Computed values

cubic PdAl₂ in Fm3̄m, +3.6% biaxial strain parallel to (001) by DFT-r2SCAN → lowest optical phonon frequency at Γ (imaginary shown as negative) 222.4 cm⁻¹
hexagonal ZrPt₃Si₂ in P6/mmm by AM05 → formation energy per atom -0.70 eV per atom
Zr2SSeTe2 in Imm2 by DFT-HSE06 → computed band-gap energy 0.00 eV
trigonal Ti₂CuAl₃ in P3m1 by PET-OMat-S (machine-learned potential) → bulk modulus B_0 96 GPa
monoclinic CsK₂RbAu₂P₂ in Pm, -2% biaxial strain parallel to (001) by PET-MAD-S 1.6 (machine-learned potential) (remark: without LO-TO splitting) → highest-frequency Γ mode without LO–TO splitting 300 cm⁻¹
trigonal TiSnTaS₆ in P3m1 by r²SCAN+D3(BJ) → bulk modulus B_0 43 GPa
1T-PtS₂, strained +1.12% in shear between [11̄00] and [0001] by rev-vdW-DF2 (remark: without LO-TO splitting) → highest-frequency Γ mode without LO–TO splitting 333 cm⁻¹ [measured: PtS2 (P-3m1): highest zone-centre phonon 343 cm⁻¹ (film, Raman)]
rhombohedral Ti₂SnN in R3̄m by DFT-PBEsol → lowest optical phonon frequency at Γ (imaginary shown as negative) 101.7 cm⁻¹
rhombohedral Ga₂Al₂BAs₅ in R3m by DFT-HSE06 → computed band-gap energy 0.83 eV
tetragonal Zr₃ScAu₄ in I4mm by DFT-r2SCAN → D(E) averaged from about 0.2 eV below to about 0.2 eV above E_F 0.574 states/eV per atom
tetragonal ZrAl₂Ge in I4/mmm by DFT-r2SCAN → formation energy per atom -0.48 eV per atom
tetragonal CaFePtSi₂ in I4̄m2 by MACE-MPA-0 (machine-learned potential) → bulk modulus B_0 117 GPa
rhombohedral GeSi₇C₂ in R3m, -3% biaxial strain parallel to (0001) by PET-MAD-S 1.6 (machine-learned potential) → energy relative to the unstrained structure 18.86 meV/atom, mean in-plane normal stress in the tension-positive convention -6.272 GPa
MgZn4S4Se in R3m, +1% biaxial strain in the (0001) plane by DFT-HSE06 → computed band-gap energy 2.79 eV
orthorhombic Cu₃Au₃Ga₂ in Fmmm by PET-OMAD-S (machine-learned potential) → θ_D^el 188.9 K
hexagonal SrCu₂ in P6/mmm by DFT-PBEsol → V/N 21.2 Å³/atom
tetragonal RbSrBi in P4/nmm by PET-OMat-S (machine-learned potential) (remark: without LO-TO splitting) → highest-frequency Γ mode without LO–TO splitting 121 cm⁻¹
monoclinic CaBiS₂Br in C2/m by DFT-r2SCAN → lowest optical phonon frequency at Γ (imaginary shown as negative) 29.69 cm⁻¹, mean high-frequency relative permittivity 5.629, mean long-wavelength refractive index 2.373
Sn5C in P-6m2 by HISS → computed band-gap energy 0.00 eV
TiAu5 in Cmmm by CHGNet 0.3.0 (machine-learned potential) → V/N 17.7 Å³/atom
ST12 Si by PET-OMat-S (machine-learned potential) → V/N 18.4 Å³/atom [measured: Si (Fd-3m): volume 20.02 Å³/atom (diffraction)]
monoclinic Na₂SnCd₂Te₄ in C2/m by DFT-HSE06 (remark: without LO-TO splitting) → highest-frequency Γ mode without LO–TO splitting 165 cm⁻¹
rhombohedral Pb₄SnSTe₄ in R3̄m by DFT-r2SCAN (remark: without LO-TO splitting) → highest-frequency Γ mode without LO–TO splitting 184 cm⁻¹
cubic VFeSb in F4̄3m, +1.5% [001] uniaxial strain by DFT-PBEsol → V/N 15.7 Å³/atom